First-principles data

crystal & symmetry & case & functional & remark & result & measured \\
\hline
Al₃As₂P & No. 156 & - & PET-OMat-S+D3(BJ) (machine-learned potential) & - & bulk modulus 77 GPa & - \\
Ga₂In₂AsP₂Sb & No. 3 & +2% biaxial strain in (100), no Poisson relaxation & DFT-LDA & - & energy relative to the unstrained cell 8.929 meV/atom; mean in-plane stress, positive in tension 2.732 GPa & - \\
Ca₈N₂P₂TeSe & No. 38 & - & r2SCAN0 & - & calculated smallest direct gap 2.807 eV & - \\
CoTlCl₃ & No. 194 & - & PBEsol+DMFT & - & calculated band gap 3.81 eV & - \\
MgNa2SnS4 & I-4 & - & HSE & - & volume 26.0 Å³ per atom & - \\
AlPd₂Ta & No. 123 & under biaxial strain of -1% in the (001) plane & HISS+SOC & - & lowest optical phonon at the zone centre (negative if imaginary) 118.5 cm⁻¹ & - \\
ZnNiPtLa & No. 160 & - & HSE & - & energy of formation -0.72 eV per atom & - \\
V2BC & Amm2 & - & RPA@PBEsol & doubtful: it includes the strain energy of another functional's geometry & energy of formation -0.54 eV per atom & - \\
BCl & No. 137 & - & rVV10 & without LO-TO splitting & top optical phonon 1338 cm⁻¹ & highest zone-centre phonon = 1302 cm⁻¹ (Raman and infrared spectroscopy) \\
Ga4AlSb5 & I-4m2 & - & r²SCAN & - & density 5.243 g/cm³; mean distance to the nearest neighbour 2.659 Å; lattice constant a 4.349 Å; lattice constant c 30.63 Å; mean distance from the Sb site to its 4 nearest neighbours 2.660 Å & - \\
Ga₂La₄Si₃Ge₃ & No. 5 & - & HSE & - & density of states within about 0.4 eV of the Fermi level 0.323 states/eV per atom; energy of mixing from La2GaSi3 and La2GaGe3 in the Imm2 structure 2.076 meV/atom & - \\
AuAs & No. 11 & - & GGA-PBEsol & - & volume 18.5 Å³ per atom & - \\
GaInMo₂O₆ & No. 6 & - & BEEF-vdW & - & energy of formation -1.49 eV per atom & - \\
AlInSrGe₂ & No. 156 & - & PET-OMAD-S (machine-learned potential) & - & volume 24.4 Å³ per atom & - \\
Sn₂MgS₃ & No. 71 & fixed MgPb₂S₃ cell & DFT-LDA & doubtful: the gap is so narrow that the bands may be crossed or inverted & calculated smallest direct gap 0.741 eV & - \\
SnRuMg & No. 47 & fixed MgRuGa cell & PET-OMat-S (machine-learned potential) & without LO-TO splitting & top optical phonon 362 cm⁻¹ & - \\
Sb₂Ga₃BP₆ & No. 25 & - & r2SCAN+D4 & - & density of states within about 0.4 eV of the Fermi level 0.127 states/eV per atom & - \\
Pt2IBr3 & P1 & -1% biaxial strain in the (001) plane & GGA-PBEsol & doubtful & mean electronic relative permittivity 8.776; long-wavelength refractive index (mean over directions) 2.962 & - \\
Zr₄Nb₂B₃C & No. 5 & - & GGA-PBEsol & - & density of states within about 0.2 eV of the Fermi level 0.692 states/eV per atom; shear modulus (Hill average) 58.75 GPa; Young's modulus (Hill average) 156.9 GPa; Poisson's ratio (Hill average) 0.336; longitudinal speed of sound in a polycrystal 6.061 km/s; transverse speed of sound in a polycrystal 3.015 km/s & - \\
In₃AlO₄F₄ & No. 156 & - & GGA-PBEsol & - & bulk modulus 118 GPa & - \\
Li₂KF₃ & No. 71 & - & AM05 & without LO-TO splitting & top optical phonon 477 cm⁻¹ & - \\
Pb₅S₂Se₃ & No. 139 & - & AM05 & doubtful: the gap is so narrow that the bands may be inverted & hole mass (harmonic mean over directions) 0.105 m_e & - \\
Al₄Sc₃YSi₄ & No. 8 & - & r2SCAN-L & - & density of states within about 0.4 eV of the Fermi level 0.325 states/eV per atom & - \\
InSrGeH & No. 156 & - & LAK & - & volume 23.1 Å³ per atom & - \\
PtCo₂Ti & No. 123 & - & r²SCAN & doubtful & calculated band gap 0.00 eV & - \\
Zn₃CaSeTe₃ & No. 160 & - & DFT-LDA & - & volume 28.9 Å³ per atom & - \\
ZnNa₄As₂ & No. 166 & - & PET-MAD-S 1.6 (machine-learned potential) & - & lowest optical phonon at the zone centre (negative if imaginary) 34.00 cm⁻¹ & - \\
CuRuTi₂ & No. 225 & - & PET-OMat-S (machine-learned potential) & - & lowest optical phonon at the zone centre (negative if imaginary) 134.9 cm⁻¹ & - \\
CaMg7 & P-6m2 & - & PET-OMAD-S (machine-learned potential) & - & transverse speed of sound in a polycrystal 2.814 km/s; elastic Debye temperature 322.6 K & - \\
Ga5P4Sb & Imm2 & +1% biaxial strain in the (100) plane & PET-MAD-S 1.6 (machine-learned potential) & - & lowest optical phonon at the zone centre (negative if imaginary) 63.77 cm⁻¹ & - \\
Na2MoF5 & P4/mmm & - & HSE & not the ground state & lowest optical phonon at the zone centre (negative if imaginary) -133.0 cm⁻¹ & - \\
La₂CuSiAl₆ & No. 99 & - & r²SCAN & - & density 4.434 g/cm³; mean distance to the nearest neighbour 2.654 Å; lattice constant a 4.297 Å; lattice constant c 10.78 Å; mean distance from the Si site to its 5 nearest neighbours 2.572 Å & - \\